{"compound": "Ba₂PH", "space_group": "P4/nmm", "method": "DFT-r2SCAN", "E_f [eV atom⁻¹]": -0.98}
{"compound": "Ti₂Rh₂Co₂ZnAl", "space_group": "P4̄m2", "system": "P4̄m2 ordering, 67% unlike pairs", "method": "DFT-r2SCAN", "V/N [Å3/atom]": 13.0}
{"compound": "Ta3WAl12", "space_group": "Immm", "system": "+1% biaxial strain in the (001) plane", "method": "SevenNet-l3i5 (machine-learned potential)", "V/N [Å3/atom]": 15.9}
{"compound": "MgCd3Se3Te", "space_group": "Amm2", "method": "DFT-PBEsol", "E_f [eV atom⁻¹]": -0.66}
{"compound": "Fe₂TeSeS₂", "space_group": "Pm", "system": "pressurized to 4 GPa", "method": "LAK", "calculated VBM–CBM gap [eV]": 0.00}
{"compound": "Li₂CaPbCl₆", "space_group": "R3", "method": "PET-OMAD-S (machine-learned potential)", "E_f [eV atom⁻¹]": -1.82}
{"compound": "SOI₂", "space_group": "P2₁/m", "method": "RS-DDH", "calculated VBM–CBM gap [eV]": 2.05}
{"compound": "CaNi₃Sn₄O₁₂", "space_group": "Im3̄", "method": "PBE+U", "calculated band gap on the k-point mesh, which may exceed the true gap (0 if below 0.1 eV) [eV]": 1.43}
{"compound": "Hf₂RuPdBi₂", "space_group": "I4̄2d", "method": "DFT-HSE06", "remark": "doubtful: two programs disagree under PBEsol", "calculated minimum direct energy gap [eV]": 0.690}
{"compound": "GdNi2P2", "space_group": "I4/mmm", "system": "+0.8% uniaxial strain along [100]", "method": "MACE-MPA-0 (machine-learned potential)", "V/N [Å3/atom]": 14.4}
{"compound": "wolframite InNbO₄", "system": "uniaxial strain ∥ [100]: -1.6%", "method": "DFT-PBEsol", "strain energy [meV atom⁻¹]": 1.355, "tension-positive uniaxial stress [GPa]": -2.109}
{"compound": "NbPt3S8", "space_group": "P-3m1", "system": "+2.4% biaxial strain in the (0001) plane", "method": "r2SCAN+D3(BJ)", "lattice parameter a [Å]": 3.591, "cell parameter along the c axis [Å]": 20.66, "ρ [g/cm3]": 6.727, "mean nearest-neighbor separation [Å]": 2.426, "shortest Pt–neighbor distance in the first coordination shell [Å]": 2.393, "longest Pt–neighbour distance in the first coordination sphere [Å]": 2.398}
{"compound": "Sr2CuWO6", "space_group": "C2/m", "measured": "Sr2CuWO6 (I4/m): volume 12.40 Å³/atom (diffraction)", "method": "DFT-r2SCAN", "V/N [Å3/atom]": 12.6}
{"compound": "Mg₂Hg₄Se₅S", "space_group": "P1", "method": "DFT-r2SCAN", "electron band mass [mₑ]": 0.06}
{"compound": "C₁₇H₁₅NO₄", "space_group": "P1", "system": "pressurized to 1.5 GPa", "method": "DD-RSH-CAM", "calculated minimum direct energy gap [eV]": 4.936}
{"compound": "Y₃Co₂Sn₃", "space_group": "C2/m", "method": "DFT-HSE06", "remark": "doubtful: it includes the strain energy of another functional's geometry", "E_f [eV atom⁻¹]": -0.43}
{"compound": "SbNiF₆", "space_group": "R3̄", "system": "pressurized to 1.5 GPa", "method": "BLYP+SOC", "magnetization M [μ_B/atom]": 0.15}
{"compound": "YCuS₂", "space_group": "C2/m", "method": "DFT-PBEsol", "calculated VBM–CBM gap [eV]": 1.33}
{"compound": "Co₅CuAl₄", "space_group": "P4/mmm", "method": "r2SCAN-L", "calculated VBM–CBM gap [eV]": 0.00}
{"compound": "In₄BNP₄", "space_group": "R3m", "system": "-3.6% strain along the [0001] axis, no transverse cell relaxation", "method": "DFT-r2SCAN", "mean nearest-neighbor separation [Å]": 2.243, "shortest B–neighbor distance in the first coordination shell [Å]": 1.912, "longest B–neighbour distance in the first coordination sphere [Å]": 1.912}
{"compound": "Mg₂SnS₄", "space_group": "Fd3̄m", "method": "DFT-HSE06", "remark": "doubtful: it includes the strain energy of another functional's geometry", "E_f [eV atom⁻¹]": -1.04}
{"compound": "Pd₄AgAu₂", "space_group": "C2/m", "method": "PET-OMat-S (machine-learned potential)", "V/N [Å3/atom]": 16.3}
{"compound": "In₃Ga₃PSb₅", "space_group": "Pmm2", "method": "DFT-HSE06", "calculated VBM–CBM gap [eV]": 0.00}
{"compound": "InSbSe₂", "space_group": "C2/m", "method": "DFT-r2SCAN", "V/N [Å3/atom]": 30.5}